{"compound": "MgAgZn", "space_group": "Imma, No. 74", "method": "DFT-r2SCAN", "volume [Å³ per atom]": 17.4}
{"compound": "CaLa2Ir", "space_group": "R-3m, No. 166", "method": "DFT-r2SCAN", "volume [Å³ per atom]": 38.1}
{"compound": "Ti2FePdBi2", "space_group": "I-42d, No. 122", "method": "DFT-r2SCAN", "volume [Å³ per atom]": 19.9}
{"compound": "SrPrCuTe3", "space_group": "Cmcm, No. 63", "method": "r2SCAN+rVV10", "volume [Å³ per atom]": 31.0}
{"compound": "PdBiSb", "space_group": "P4/nmm", "method": "r2SCAN+rVV10", "volume [Å³ per atom]": 24.7}
{"compound": "cubic perovskite SrMnO3", "experiment": "SrMnO3 (P63/mmc): volume 11.64 Å³/atom (diffraction)", "method": "r2SCAN+U", "volume [Å³ per atom]": 11.0}
{"compound": "gamma-brass Cu9In4", "method": "DFT-r2SCAN", "volume [Å³ per atom]": 14.5}
{"compound": "MgAgP", "space_group": "F-43m, No. 216", "method": "DFT-r2SCAN", "volume [Å³ per atom]": 18.9}
{"compound": "Nb6MoRh", "space_group": "I4/mmm", "method": "DFT-r2SCAN", "volume [Å³ per atom]": 17.1}
{"compound": "Sr2Cu5Al5", "space_group": "Amm2, No. 38", "method": "DFT-r2SCAN", "volume [Å³ per atom]": 18.3}
{"compound": "TiRh5", "space_group": "Cmmm, No. 65", "method": "DFT-r2SCAN", "volume [Å³ per atom]": 13.9}
{"compound": "Sr2GaTcO6", "space_group": "Fm-3m, No. 225", "method": "DFT-r2SCAN", "volume [Å³ per atom]": 11.9}